DFT results

Calculations on Cs<sub>3</sub>Pb<sub>2</sub>CuF<sub>9</sub> (C2/m, monoclinic) with r2SCAN+U yield a calculated lowest direct bandgap of 2.52 eV and a calculated fundamental gap including spin–orbit effects of 2.46 eV.
Calculations on Mg<sub>3</sub>Se<sub>2</sub>S (Immm, orthorhombic) with DFT-HSE06 yield a calculated lowest direct bandgap of 2.89 eV and a calculated fundamental gap including spin–orbit effects of 2.81 eV.
Calculations on Bi2MgO6 (P42/mnm) with GW (G₀W₀@HSE06) yield a calculated lowest direct bandgap of 1.59 eV, a quasiparticle weight at the valence band maximum of 0.74, a quasiparticle renormalization factor Z at the CBM of 0.80, a calculated fundamental gap including spin–orbit effects of 1.63 eV and a calculated lowest direct bandgap including spin-orbit interaction of 1.63 eV. Experiment gives it a band gap of 1.66 eV (trirutile, powder, UV-Vis diffuse reflectance) and a band gap of 1.61 eV (trirutile).
With DFT-HSE06, we obtain for CsNaTl2Br8 (I-4) a calculated lowest direct bandgap of 2.63 eV, a calculated fundamental gap including spin–orbit effects of 2.52 eV and a calculated lowest direct bandgap including spin-orbit interaction of 2.52 eV.
With DFT-HSE06, we obtain for Na<sub>2</sub>In<sub>2</sub>IrO<sub>6</sub> (C2/m, monoclinic) a calculated lowest direct bandgap of 1.50 eV.
With r2SCAN+rVV10, we obtain for POF (Pna2<sub>1</sub>, orthorhombic) a calculated lowest direct bandgap of 3.76 eV.
With GW (G₀W₀@r2SCAN), we obtain for Mg<sub>2</sub>GaPN<sub>4</sub> (Pmn2<sub>1</sub>, orthorhombic) a calculated lowest direct bandgap of 4.62 eV, a quasiparticle weight at the valence band maximum of 0.79, a quasiparticle renormalization factor Z at the CBM of 0.83, a calculated fundamental gap including spin–orbit effects of 4.62 eV and a calculated lowest direct bandgap including spin-orbit interaction of 4.62 eV.
With DFT-HSE06, we obtain for Cs<sub>3</sub>NiF<sub>7</sub> (P4/mbm, tetragonal) a calculated lowest direct bandgap of 2.77 eV and a calculated fundamental gap including spin–orbit effects of 2.76 eV.
With r2SCAN+rVV10, we obtain for LiNpCl<sub>6</sub> (C2/m, monoclinic) a calculated lowest direct bandgap of 1.03 eV and a calculated fundamental gap including spin–orbit effects of 0.86 eV.
With DFT-HSE06, we obtain for SmOBr (P4/nmm, tetragonal) (remark: 4f levels left out) a calculated lowest direct bandgap of 5.59 eV.
With r2SCAN+rVV10, we obtain for Si3O2Cl8 (Pnma) a calculated lowest direct bandgap of 6.46 eV.
Calculations on SrAlH<sub>5</sub> (Pbcm, orthorhombic) with DFT-HSE06 yield a calculated lowest direct bandgap of 4.37 eV and a calculated fundamental gap including spin–orbit effects of 3.85 eV.
Calculations on ZnS (P6<sub>3</sub>mc, hexagonal) with GW (G₀W₀@r2SCAN) yield a calculated lowest direct bandgap of 3.66 eV, a quasiparticle weight at the valence band maximum of 0.78, a quasiparticle renormalization factor Z at the CBM of 0.82, a calculated fundamental gap including spin–orbit effects of 3.64 eV and a calculated lowest direct bandgap including spin-orbit interaction of 3.64 eV. When ZnS (sphalerite, F-43m) is measured, the band gap is 3.6 eV (at Γ). When ZnS (zinc blende, F-43m) is measured, the band gap is 3.68 eV (direct, bulk).
With DFT-HSE06, we obtain for Cs3Pm2TmTe6 (C2/m) (remark: 4f levels left out) a calculated lowest direct bandgap of 2.47 eV, a calculated fundamental gap including spin–orbit effects of 1.59 eV and a calculated lowest direct bandgap including spin-orbit interaction of 2.35 eV.
Calculations on SrPd<sub>2</sub>S<sub>3</sub> (P4<sub>1</sub>2<sub>1</sub>2, tetragonal) with DFT-HSE06 yield a calculated lowest direct bandgap of 2.18 eV and a calculated fundamental gap including spin–orbit effects of 1.90 eV.
With r2SCAN+rVV10, we obtain for PF<sub>5</sub> (P6<sub>3</sub>/mmc, hexagonal) a calculated lowest direct bandgap of 8.51 eV.